Computed values

Compound & Space group & System & Method & Remark & Result & expt. \\
\hline
WSeS & P-3m1 & sheet, 1 layer & HSE06@PBE & - & calculated bandgap 2.37 eV & WSeS (P3m1): optical gap 1.89 eV (film, 1 layer, 4 K, reflectance contrast and photoluminescence) \\
TiPdSi$_{2}$ & Pmc2$_{1}$ & - & MACE-MPA-0 (machine-learned potential) & - & K$_{0}$ 74 GPa & - \\
Th3B2C3 & P2/m & (110) surface, 13.0 Å film & r²SCAN & - & average DOS within approximately ±0.2 eV of the Fermi level 0.314 states/eV per atom & - \\
(0 0 1) AgCuSn surface & I4/mmm & 18.9 Å thick & LDA & - & calculated bandgap 0.00 eV & - \\
TaIrCo$_{2}$ & P4/mmm & Pd replacing Ir, 1 of 8 replaced & GGA-PBE & - & lattice parameter a 3.770 Å; cell length c 3.701 Å; average distance from the dopant site to its 12 nearest neighbors 2.662 Å; relative change in volume per atom 0.060 % & - \\
willemite-II silicon nitride & - & O replacing N, 1 of 16 replaced & LDA & doubtful & total spin magnetic moment of the cell 0.000 Bohr magnetons; largest on-site spin moment 0.000 Bohr magnetons & - \\
pyrite-type magnesium ditelluride & Pa$\bar{3}$ & - & PBE0@PBE & - & calculated bandgap 2.48 eV & - \\
(10$\bar{1}$0) CoAl$_{2}$ surface & P$\bar{3}$m1 & 4.8 Å thick & GGA-PBE & - & net spin moment 0.47 μB/atom & - \\
TaNbO$_{5}$ & Pmn2$_{1}$ & - & GGA-PBE & doubtful: it includes the strain energy of another functional's geometry & ΔE$_{f}$ -2.77 eV per atom & - \\
ZrSn$_{3}$Se$_{8}$ & P$\bar{3}$m1 & - & optB88-vdW & doubtful & stiffness matrix element C44 8.10 GPa; ν$_{H}$ 0.295 & - \\
Cu$_{6}$In$_{3}$Al$_{2}$GaO$_{12}$ & P$\bar{3}$1m & - & PBE+U & doubtful: it includes the strain energy of another functional's geometry & formation energy referenced to the P$\bar{3}$m1 phases of Cu$_{2}$InGaO$_{4}$ and Cu$_{2}$InAlO$_{4}$ -0.151 meV atom⁻¹ & - \\
Ta$_{3}$NbO$_{10}$ & Pm & - & HSE06@PBE & - & calculated largest E$_{g}$ near the Fermi energy 4.732 eV; calculated E$_{LUMO}$ − E$_{HOMO}$ 4.732 eV & - \\